Calculated properties

crystal  space group  case  experiment  method  bulk modulus [GPa]
RuNi$_2$Li$_3$O$_6$  C2  -  -  r2SCAN+U  137
ReRu2Ir5  P4/mmm  -  -  DFT-r2SCAN  373
NbScN$_2$  P6$_3$/mmc  spin polarization neglected  -  DFT-r2SCAN  279
glaserite-type tripotassium sodium diselenate  -  -  -  DFT-r2SCAN  34
CoErGe  Pnma  -  -  DFT-r2SCAN  101
RuCoSi$_2$  P2$_1$  -  -  DFT-r2SCAN  221
Sn$_2$BiNaTe$_4$  P4/mmm  -  -  r2SCAN+rVV10  47
A15 GaNb$_3$  Pm$\bar{3}$n  -  bulk modulus 198 GPa (powder)  DFT-r2SCAN  171
Bi2MgO6  P42/mnm  -  -  r2SCAN+rVV10  147
FeCN$_4$H$_7$S  P$\bar{1}$  -  -  r2SCAN+rVV10  21
CrMnNaO$_4$  Imma  -  -  r2SCAN+U  149
Cs$_4$TeS  P4/mmm  -  -  DFT-r2SCAN  13
AlGaN$_2$  P3m1  -  -  DFT-r2SCAN  204
Pt$_2$BaSi$_2$  I4/mmm  -  -  DFT-r2SCAN  50
FeNi2Si3  Pnma  -  -  DFT-r2SCAN  177
Fe4LuAs2  P42/mnm  -  -  DFT-r2SCAN  129
CaCu2(BO3)2  I-42m  -  -  r2SCAN+U  91
V$_3$CN$_2$  P6$_3$/mmc  -  -  DFT-r2SCAN  331
FeTcO3  P-1  -  -  r2SCAN+U  159
Al2VO4  Imma  -  -  r2SCAN+U  216
FeNi2  Immm  -  -  DFT-r2SCAN  203
KSrRhNbO6  Fddd  -  -  DFT-PBEsol  179
Ru$_4$B$_5$  P6$_3$/mmc  -  -  DFT-r2SCAN  319
Ni$_9$CoY$_2$  Pmma  -  -  DFT-r2SCAN  161
InSn2As  R3m  -  -  r2SCAN+rVV10  50
Al$_4$Ni$_3$Fe  Im$\bar{3}$m  -  -  DFT-r2SCAN  166
MgBaB8  P4mm  -  -  DFT-r2SCAN  145
Cd2SeI2  Cmc21  -  -  r2SCAN+D4  17
Nb$_8$CoN$_9$  P$\bar{6}$m2  -  -  DFT-PBEsol  301
Ni$_2$Co$_3$Fe$_5$  R$\bar{3}$m  -  -  DFT-r2SCAN  191
Cs$_4$Mn$_3$AsF$_{15}$  P4/nmm  -  -  r2SCAN+U  22
Re$_3$HSe$_4$  C2/m  -  -  r2SCAN+rVV10  52